Computed values

## rhombohedral strontium tungsten oxide Sr$_3$W$_2$O$_9$ (R$\bar{3}$m, No. 166)
SOGGA results
volume: 12.6 Å^3/atom

## monoclinic InGa$_3$BNP$_4$ (Cm, No. 8)
PET-OMAD-S (machine-learned potential) results
volume: 17.1 Å^3/atom

## Rb2TaSCl5 (I4mm)
OFR2 results
volume: 27.0 Å^3/atom

## tetragonal ScZrBi intermetallic (I4/mmm, No. 139)
r2SCAN meta-GGA results
volume: 24.2 Å^3/atom

## SrZrAs2O8 (C2/m), at 4 GPa
BEEF-vdW results
volume: 14.6 Å^3/atom

## rhombohedral titanium difluoride (R3m, No. 160)
rVV10 results
volume: 11.8 Å^3/atom
experiment: TiF2 (Fm-3m): volume 11.42 Å³/atom (diffraction)

## BaHgIn3 (I-4m2)
r2SCAN meta-GGA results
volume: 29.7 Å^3/atom

## orthorhombic TaNb$_2$Au$_6$Ga$_3$ intermetallic (Cmmm, No. 65)
r2SCAN meta-GGA results
volume: 17.1 Å^3/atom